Mn6AgZnN2 [P4/mmm], +2.4% uniaxial strain along [100] by MACE-MPA-0 (machine-learned potential) -> V/N 11.9 A^3/atom
ordered PbS0.5Se0.5 [No. 166], biaxially strained by +1.5% in the (0001) plane, cell otherwise fixed by GGA-PBEsol -> calculated lowest direct bandgap 0.279 eV; vs experimental value: unstrained PbS0.5Se0.5 (alloy, Fm-3m): band gap = 0.33 eV (300 K)
ordered SrHf0.5Zr0.5O3 [No. 123] by GGA-PBEsol (remark: without LO-TO splitting) -> highest phonon wavenumber at q = 0 (without LO–TO splitting) 794 cm^-1
LuGaPAs [No. 25] by PBE+D3 -> V/N 26.1 A^3/atom
ordered NbSe1.5Te0.5, nanosheet, ε_biax = +3% in plane by GGA-PBE -> average distance from each atom to its closest neighbor 2.661 Å, thickness between the outermost atoms 3.515 Å, distance from selenium to the closest atom in its first coordination shell 2.614 Å, largest Se–ligand distance in the first coordination shell 2.658 Å
ordered CoPtSi0.5Ge0.5 [No. 6] by PET-OMat-S (machine-learned potential) -> V/N 13.3 A^3/atom
γ-indium monoselenide [No. 160] by DFT-LDA -> lowest zone-centre optic mode frequency (negative when imaginary) 39.29 cm^-1
Mg3Se2S [No. 36], +0.5% (010) biaxial strain by GGA-PBEsol -> hole effective mass (harmonic mean over directions) 0.616 m_e, strain energy per atom 0.241 meV atom⁻¹, direction-averaged in-plane stress σip (positive for tension) 0.327 GPa
Zn2PCl [No. 156], +1% (0001) biaxial strain by HSE -> calculated lowest direct bandgap 0.472 eV
Zr2CN [R-3m], +0.5% biaxial strain in the (0001) plane by GGA-PBEsol -> V/N 12.4 A^3/atom
SOD-magnesium oxide by PW91 -> bulk modulus B 85 GPa; vs experimental value: MgO (rock-salt, Fm-3m): bulk modulus = 167 GPa (extrapolated to the athermal limit)
FeMn2CSn [No. 123], external pressure of 4 GPa by GGA-PBE -> unit-cell parameter a 3.846 Å, lattice parameter c 3.871 Å, D_calc 8.596 g/cm3, average distance from each atom to its closest neighbor 2.085 Å, distance from iron to the closest atom in its first coordination shell 1.936 Å, largest Fe–ligand distance in the first coordination shell 1.936 Å
In7AlP2As6 [Pm], at 4 GPa by DFT-LDA -> V/N 24.8 A^3/atom
WC-type niobium nitride [No. 187], biaxially strained by +2% in the (0001) plane, cell otherwise fixed by rSCAN -> DOS within ~0.2 eV of EF 0.090 states/eV per atom
cobalt [No. 225] by PW91 -> net spin moment 1.62 μB/atom; vs experimental value: saturation moment per atom = 1.75 μB (fcc, 0 K)
GaAlN2 [P3m1], +1% biaxial strain in the (0001) plane, other dimensions held by HSE -> calculated band gap 3.99 eV
PtAgCu3 [No. 160] by MACE-MPA-0 (machine-learned potential) -> second-order elastic constant C44 41.52 GPa, isotropic Poisson ratio (VRH) 0.340, speed of sound (longitudinal, polycrystalline) 4.226 km/s, polycrystalline transverse sound velocity 2.083 km/s, Debye temperature from elastic constants 288.0 K
ordered AlP0.75As0.25 [No. 38] by GFN1-xTB (tight binding) -> Voigt–Reuss–Hill shear modulus 35.64 GPa, Young's modulus E in the Hill approximation 91.36 GPa, isotropic Poisson ratio (VRH) 0.282, HV (empirical estimate) 5.382 GPa, speed of sound (longitudinal, polycrystalline) 6.625 km/s, polycrystalline transverse sound velocity 3.652 km/s
SrBaF4 [P4/mmm] by PET-MAD-S 1.6 (machine-learned potential) -> second-order elastic constant C44 32.23 GPa, isotropic Poisson ratio (VRH) 0.289, speed of sound (longitudinal, polycrystalline) 4.841 km/s, polycrystalline transverse sound velocity 2.637 km/s, Debye temperature from elastic constants 334.4 K
HgZnSSe [P3m1], -1.2% biaxial strain in the (10-10) plane by GGA-PBEsol -> V/N 23.7 A^3/atom
Co2NiSi6 [No. 139], uniaxial strain ∥ [100]: -1% by GGA-PBE -> calculated band gap 0.00 eV
LuYTa2O8 [C2], on the lattice of LaYTa2O8 by GGA-PBEsol -> hole effective mass (harmonic mean over directions) 1.737 m_e, Voigt–Reuss–Hill shear modulus 57.47 GPa, Young's modulus E in the Hill approximation 148.1 GPa, isotropic Poisson ratio (VRH) 0.289, speed of sound (longitudinal, polycrystalline) 4.873 km/s
GeZr2TiO8 [No. 25] by DFT-LDA -> calculated band gap 2.03 eV
ScTaCl8 [No. 3], +1% (001) biaxial strain by PBE+D3(BJ) -> static dielectric constant 6.5
YBiCr2O6 [No. 146], +2.4% (0001) biaxial strain by GGA-PBE -> V/N 12.9 A^3/atom
Ga4Al4N5P3 [Pm] by GGA-PBE -> distance from gallium to the closest atom in its first coordination shell 1.975 Å, largest Ga–ligand distance in the first coordination shell 2.302 Å
GaAlBN3 [No. 156] by SevenNet-l3i5 (machine-learned potential) -> V/N 9.4 A^3/atom
diamond cubic tin by GGA-PBE -> DOS within ~0.2 eV of EF 0.088 states/eV per atom, Voigt–Reuss–Hill shear modulus 19.83 GPa, Young's modulus E in the Hill approximation 50.19 GPa, second-order elastic constant C11 54.59 GPa, second-order elastic constant C12 26.26 GPa, second-order elastic constant C44 24.84 GPa; vs experimental value: C11 = 69 GPa (inelastic neutron scattering), C12 = 29 GPa (diamond), C44 = 36.2 GPa (semiconducting form); Sn (tetragonal, I41/amd): Young's modulus = 49.9 GPa; Sn (β, I41/amd): shear modulus = 18 GPa
Pb3SrNb2O9 [No. 164] by GGA-PBEsol (remark: doubtful) -> hole effective mass (harmonic mean over directions) 0.611 m_e
rock-salt LaSb [Fm-3m], +1.5% biaxial strain in the (001) plane by PET-OMat-S (machine-learned potential) (remark: without LO-TO splitting) -> highest phonon wavenumber at q = 0 (without LO–TO splitting) 114 cm^-1
gamma-germanium nitride [No. 227], +0.75% (001) biaxial strain by PET-MAD-S 1.6 (machine-learned potential) -> lowest zone-centre optic mode frequency (negative when imaginary) 145.7 cm^-1
ordered CaW0.5Mo0.5O4 [No. 5] by GGA-PBE (remark: doubtful) -> electron effective mass 4.23 m_e